{"compound": "TiVAl2 intermetallic", "space_group": "Pmmm", "system": "cell parameters taken from TiVSi2", "method": "DFT-LDA", "calculated band gap [eV]": 0.00}
{"compound": "Sr2CuO2I2", "space_group": "I4/mmm", "system": "uniaxially strained by -2.4% along [110]", "method": "DFT (PBEsol)", "calculated band gap [eV]": 0.00}
{"compound": "Al2AsSb", "space_group": "P4/mmm", "system": "cell parameters taken from Al2PSb", "method": "DFT (PBEsol)", "density of states within about 0.2 eV of the Fermi level [states/eV per atom]": 0.486, "mean Fermi velocity [10⁵ m/s]": 6.518}
{"compound": "Sb2Te3", "system": "2D sheet, -3% in-plane biaxial strain", "method": "MACE-MPA-0+D3(BJ) (machine-learned potential)", "lowest optical phonon at the zone centre (negative if imaginary) [cm⁻¹]": 49.18}
{"compound": "LuScGaN3", "space_group": "I4mm", "method": "PET-OMAD-S (machine-learned potential)", "remark": "without LO-TO splitting", "highest zone-center phonon [cm⁻¹]": 646}
{"compound": "Sr2TiNbO6", "space_group": "I4/m", "system": "+1% biaxial strain in the (001) plane", "method": "DFT (PBE)", "volume [Å³ per atom]": 13.0}
{"compound": "Cr6PGe5", "space_group": "R32", "method": "SevenNet-l3i5 (machine-learned potential)", "remark": "doubtful: it relaxed to a cell whose proportions differ from the given one's by over 8%", "volume [Å³ per atom]": 13.9}
{"compound": "LaRhGe3", "space_group": "I4mm", "system": "-3% biaxial strain in the (110) plane", "method": "DFT (PBEsol)", "volume [Å³ per atom]": 18.8}
{"compound": "wurtzite CdSe", "space_group": "P63mc", "system": "+2% uniaxial strain along [0001], other dimensions held", "experimental value": "unstrained CdSe (P63mc): band gap 1.8 eV (295 K)", "method": "DFT (PBEsol)", "calculated band gap [eV]": 0.46}
{"compound": "AgO (silver oxide)", "space_group": "P4_2/mmc", "method": "WC", "density of states within about 0.2 eV of the Fermi level [states/eV per atom]": 0.440, "mean Fermi velocity [10⁵ m/s]": 3.594}
{"compound": "GaAlPSb", "space_group": "R3m", "method": "PET-OMat-S+D3(BJ) (machine-learned potential)", "formation energy [eV per atom]": -0.23}
{"compound": "Fe6CoNi intermetallic", "space_group": "Amm2", "method": "DFT (PBEsol)", "longest distance from Ni to its first shell of neighbours [Å]": 2.465}
{"compound": "Zn2NiH4", "space_group": "Cmmm", "method": "DFT (PBEsol)", "density of states within about 0.4 eV of the Fermi level [states/eV per atom]": 0.113}
{"compound": "MnCl2 (manganese chloride)", "space_group": "C2/m", "system": "-3% equibiaxial strain in (001), other strain components zero", "method": "rev-vdW-DF2", "remark": "doubtful", "electron effective mass [electron masses]": 1.90}
{"compound": "Zr3Cl4F2", "system": "2D sheet, uniaxial strain of +0.75% in the sheet plane, transverse to the shortest primitive vector", "method": "PW91", "electron affinity [eV]": 2.91}
{"compound": "Ti2Si3C5", "space_group": "P3m1", "method": "MACE-MPA-0 (machine-learned potential)", "remark": "without LO-TO splitting", "highest zone-center phonon [cm⁻¹]": 703}
{"compound": "InNbP2I2", "space_group": "P2/m", "method": "vdW-DF-C09", "remark": "doubtful", "density of states within about 0.2 eV of the Fermi level [states/eV per atom]": 0.564}
{"compound": "PdSe2", "space_group": "Pa-3", "method": "DFT (PBEsol)", "lowest optical phonon at the zone centre (negative if imaginary) [cm⁻¹]": 62.01}
{"compound": "Li2CdGeSe4", "space_group": "I-42m", "method": "DFT (PBE)", "volume [Å³ per atom]": 25.2}
{"compound": "AlB3N4", "space_group": "Imm2", "system": "pressure: 1.5 GPa", "method": "r2SCAN meta-GGA", "remark": "doubtful", "hole mass (harmonic mean over directions) [m_e]": 1.077}
{"compound": "La2AlRuS6 (lanthanum aluminum ruthenium sulfide)", "space_group": "P4/mmm", "method": "MACE-MPA-0 (machine-learned potential)", "volume [Å³ per atom]": 20.8}
{"compound": "monoclinic NiP2", "experimental value": "volume 14.50 Å³/atom (diffraction)", "method": "PET-OMat-S (machine-learned potential)", "volume [Å³ per atom]": 14.9}
{"compound": "Hf4CoCu", "space_group": "C2/m", "system": "-0.75% uniaxial strain along [010]", "method": "MACE-MPA-0 (machine-learned potential)", "energy relative to the unstrained cell [meV/atom]": 0.480, "uniaxial stress, positive in tension [GPa]": -1.124}
{"compound": "BeZn3Te4 (beryllium zinc telluride)", "space_group": "Cm", "system": "ordered, space group Cm, 42% unlike pairs", "method": "DFT (PBE)", "volume [Å³ per atom]": 27.5}